Calculated properties

Crystal; Space group; System; Functional; Atomic volume [Å3/atom]; experiment
monoclinic ordered CdSe0.25S0.25Te0.5; Pm; -1.2% biaxial strain in the (001) plane; Stillinger-Weber (force field); 29; -
PtNiSi2; P4mm; -; GGA-PBEsol; 13; -
trigonal Zr3Nb3C4; P3m1; -; PET-OMAD-S (machine-learned potential); 14; -
trigonal ordered Ga0.5Al0.5P; P3m1; -; r2SCAN meta-GGA; 20; -
trigonal Zr2Si4C3Ge3; P3m1; -; DFT-LDA; 16; -
w-BN; P6_3mc; +1.6% biaxial strain in the (11-20) plane; PET-OMAD-S (machine-learned potential); 6; unstrained BN (F-43m): volume = 5.91 Å³/atom (diffraction)
tetragonal GeP2Te4; I-4m2; at 4 GPa; DFT-LDA; 24; -
rhombohedral GeTe; -; +1.5% biaxial strain in the (0001) plane; GGA-PBEsol; 27; unstrained GeTe (Fm-3m): volume = 27.27 Å³/atom (diffraction)